Simulation summary

[GGA-PBEsol] Mn12AlGa3 (Im-3m): magnetic moment = 1.09 μ_B/atom
[vdW-DF-cx] Rh2Co3Ni (P3m1), (11-20) surface, 7.7 Å film: magnetic moment = 1.07 μ_B/atom
[GGA-PBEsol] zircon-type CrGdO4: magnetic moment = 1.33 μ_B/atom [experimental value: saturation moment per atom = 1.312 μB (powder, 4 K, SQUID magnetometry at 9 T)]
[r²SCAN] AgRu2Y4, (0001)-cut slab, about 8 Å thick (on the ordered crystal's own axes), with Gd for the outermost Y: magnetic moment = 2.05 μ_B/atom
[SOGGA] (1 1 0) Heusler GaMnRu2 surface (Fm-3m), 8.4 Å film (remark: not the ground state): magnetic moment = 0.62 μ_B/atom
[HSE06] CaO3V, (100)-cut slab, about 8 Å thick, with S for the outermost O: magnetic moment = 0.20 μ_B/atom
[r²SCAN] GdP, (001)-cut slab, about 8 Å thick: magnetic moment = 3.50 μ_B/atom
[GGA-PBEsol] (1 0 0) Ni8Ti surface (I4/mmm), 7.4 Å film: magnetic moment = 0.35 μ_B/atom
[SOGGA] (1 1 0) CrFe2V surface (F-43m), 8.0 Å film: magnetic moment = 0.76 μ_B/atom
[GGA-PBEsol] (1 1 0) BiNiO4 surface (I41md), 4.7 Å film: magnetic moment = 0.17 μ_B/atom
[r²SCAN] CoGeNi3Si3Y2 (P-4m2): magnetic moment = 0.11 μ_B/atom
[HSE06] B2CrMg2MnY4 (I4/mmm): magnetic moment = 0.47 μ_B/atom